Simulation summary

With r²SCAN, we obtain for Ag2SiO3 [Pmmn] a heat of formation of -1.48 eV per atom.
With PET-OMat-S (machine-learned potential), we obtain for D023 ZrAl3 [I4/mmm] a heat of formation of -0.47 eV per atom. Experiment gives it a formation enthalpy of -206 kJ/mol (at 298 K, by solution calorimetry).
With LDA, we obtain for Ba₂AlBiO₆ [No. 225] (remark: doubtful: it includes the strain energy of another functional's geometry) a heat of formation of -2.57 eV per atom.
With HSE06, we obtain for Hf₂Nb₃TiC₆ [No. 12] (remark: doubtful: it includes the strain energy of another functional's geometry) a heat of formation of -0.88 eV per atom.
Calculations on VSiGe [No. 151] with r2SCAN+rVV10 (remark: doubtful: it includes the strain energy of another functional's geometry) yield a heat of formation of -0.28 eV per atom.
Calculations on CsCNSe [Pnma] with WC (remark: doubtful: it includes the strain energy of another functional's geometry) yield a heat of formation of -0.38 eV per atom.
Calculations on LiYCu2P2 [P-3m1] with HSE06 (remark: doubtful: it includes the strain energy of another functional's geometry) yield a heat of formation of -0.93 eV per atom.
Calculations on Ti₃WNi₂ [No. 123] with PBEsol yield a heat of formation of -0.26 eV per atom.